Hf3TaSi6As2 (P-1) was studied in OFR2, where its formation energy per atom equals -0.59 eV/atom. Within r²SCAN+U, LiMoO2 (Fd-3m) is found to have a magnetic moment per atom of 0.00 μ_B/atom. Within r²SCAN+rVV10, NbBiRbCs4O3 (Cmc21) is found to have a formation energy per atom of -1.57 eV/atom. Within a search for hops corrected in HSE06 (with a learned potential, which alone relaxed some or all structures), CrFe3Li4O8 (Pmma) (ion: Li, by: vacancy, directions: 1) is found to have a V_Li hopping barrier E_mig for the easiest percolating pathway at the HSE06 level of 0.18 eV. Within r²SCAN+rVV10, yttrium oxysulfate (C2/c) is found to have a crystallographic density Dx of 4.85 g/cm^3, an energy relative to the most stable decomposition products of -79 meV per atom and an E_coh per atom of 6.23 eV/atom. La3O7 (C2/m) was studied in HSE06, where its calculated Eg equals 2.21 eV. BeCuAgSiTe4 (I-4) was studied in DD-r²SCANH with spin-orbit coupling, where its Eg^dir − Eg (DD-r2SCANH) equals 0.25 eV. Ta2O5 (C2/m) was studied in HSE06, where its calculated smallest direct gap equals 4.51 eV and its calculated E_gap with SO coupling equals 3.74 eV. When Ta2O5 (Amm2) is measured, the band gap is 4.0 eV (powder, diffuse reflectance). Nb2Se3 (P21/m) was studied in r2SCAN, where its cell volume per atom equals 20.6 Å³/atom. Measurements on it find a volume of 20.02 Å³/atom (diffraction). Within r2SCAN, Zr5CuHg4 (P4/m) (no spin) is found to have a crystallographic density Dx of 10.78 g/cm^3, an E_coh per atom of 3.60 eV/atom and a DOS at the Fermi level of 0.964 per eV per atom. Bi4O7 (P-1) was studied in r²SCAN+rVV10, where its magnetic moment per atom equals 0.00 μ_B/atom. Within r2SCAN, silver niobate (R3c) is found to have a bulk modulus K of 146 GPa. Within r2SCAN, the (210) surface of BaSrRhTaO6 (F-43m) (remark: may be polar) is found to have a surface energy per unit area of 1.69 J m⁻². MnCu7La24O48 (C2/m) was studied in r²SCAN+U, where its bulk modulus K equals 127 GPa. Within r2SCAN, Ni2CuS3 (R3m) is found to have a cell volume per atom of 14.9 Å³/atom. The (140) surface of Ho2ScOsB8 (Pmc21) was studied in r2SCAN, where its surface energy per unit area equals 2.27 J m⁻². La2YO4 (R-3m) was studied in r2SCAN, where its magnetic moment per atom equals 0.00 μ_B/atom. Within r2SCAN, samarium aluminate perovskite is found to have a formation energy per atom of -3.61 eV/atom. In experiments on SmAlO3 (Pnma), the formation enthalpy is -1790 kJ/mol (perovskite, 298 K). Within r2SCAN, Ba3Sr3Mn4Cr2O18 (P321) is found to have a formation energy per atom of -2.59 eV/atom. Within r²SCAN+rVV10, Ru2Mg2Ca3Si2 (I4/mmm) is found to have a cell volume per atom of 23.6 Å³/atom. Within r2SCAN, calcium peroxide (Pa-3) is found to have a crystallographic density Dx of 3.02 g/cm^3, an energy relative to the most stable decomposition products of 67 meV per atom and an E_coh per atom of 4.68 eV/atom. Experimentally, CaO2 (I4/mmm) has a density of 3.23 g/cm³. Within r2SCAN, SrCa2OHF5 (P3m1) is found to have a crystallographic density Dx of 3.50 g/cm^3, an energy relative to the most stable decomposition products of 63 meV per atom and an E_coh per atom of 5.16 eV/atom. Within r2SCAN, Pd3La2SrS4 (I-42d) is found to have a cell volume per atom of 21.1 Å³/atom. LuGdRbCsO4 (P2/m) was studied in r²SCAN+rVV10, where its cell volume per atom equals 17.4 Å³/atom.